DFT results

Task: estimate the TASK result for a neutral vacant Li site (next to 8 Li) in cubic TlLi3 [Fm-3m, #225] (supercell size: 32 atoms).
Answer: DOS near EF (about ±0.4 eV) 0.346 states/eV per atom

Q: What does r2SCAN+SOC give for a neutral vacant N site (site 2 of 3) in orthorhombic Zr2Hf4C3N3 [Pmm2, #25] (supercell size: 24 atoms)?
A: The DOS near EF (about ±0.4 eV) is 0.252 states/eV per atom.

Q: What does mBEEF give for a neutral Ge-on-Nb antisite defect in rhombohedral Mn3Nb2Ge [R-3m, #166] (supercell size: 24 atoms)?
A: The DOS near EF (about ±0.4 eV) is 0.741 states/eV per atom, the electron spin polarization in an energy window around EF is -16.84 % and the maximum atom-resolved spin moment is 2.456 Bohr magnetons.

Task: estimate the DFT (LDA) result for In at the Sn position (site 2 of 2) in monoclinic Sn2NbZrS8 [Pm, #6] (1 of 8 replaced).
Answer: DOS near EF (about ±0.4 eV) 0.218 states/eV per atom

Q: What does DFT-r2SCAN give for a neutral La vacancy in CaLa2Zn [P4/mmm] (32-atom cell)?
A: The DOS near EF (about ±0.4 eV) is 1.095 states/eV per atom.

Task: estimate the GFN1-xTB (tight binding) result for a neutral vacant Si site (site 7 of 7) in monoclinic Si7C3Ge4 [Cm, #8] (supercell size: 42 atoms).
Answer: DOS near EF (about ±0.4 eV) 0.263 states/eV per atom

Q: What does TM give for Lu substituting for Pd in delafossite PdCoO2 [R-3m] (1 in 7)?
A: The DOS near EF (about ±0.4 eV) is 0.231 states/eV per atom.

Task: estimate the WC result for rhombohedral Al3RhHf2 [R-3m, #166].
Answer: DOS near EF (about ±0.4 eV) 0.767 states/eV per atom

Task: estimate the DFT-PBEsol result for In at the Ge position in tetragonal Mg3Ge2 [P43212, #96] (1 of 16 replaced).
Answer: DOS near EF (about ±0.4 eV) 0.308 states/eV per atom

Q: What does r2SCAN+rVV10 give for orthorhombic In8AuNi3 [Ibam, #72]?
A: The DOS near EF (about ±0.4 eV) is 0.448 states/eV per atom.

Q: What does DFT-HSE06 give for trigonal Al2Mo3Ta3C4 [P-3m1, #164]?
A: The DOS near EF (about ±0.4 eV) is 0.366 states/eV per atom.

Task: estimate the AM05 result for tetragonal dihafnium silicide [I4/mcm, #140].
Answer: DOS near EF (about ±0.4 eV) 0.485 states/eV per atom

Task: estimate the HISS result for tetragonal Fe2B [I4/mcm].
Answer: DOS near EF (about ±0.4 eV) 0.236 states/eV per atom, electron spin polarization in an energy window around EF -1.25 % and maximum atom-resolved spin moment 2.858 Bohr magnetons
In the lab, it shows an ordered moment of 1.9 μB (tetragonal CuAl2-type, for Fe).

Task: estimate the DFT-r2SCAN result for monoclinic GaIn2SbP2 [C2/m, #12].
Answer: DOS near EF (about ±0.4 eV) 0.380 states/eV per atom and energy relative to the composition-weighted average of In2GaSb3 and In2GaP3 in their C2/m forms 15.69 meV atom⁻¹

Task: estimate the DFT-HSE06 result for tetragonal Ru3V2 [I4/mmm, #139].
Answer: DOS near EF (about ±0.4 eV) 0.516 states/eV per atom

Task: estimate the DFT (LDA) result for the neutral H interstitial in rhombohedral PtCoRh2La6 [R3, #146] (supercell size: 30 atoms).
Answer: DOS near EF (about ±0.4 eV) 0.729 states/eV per atom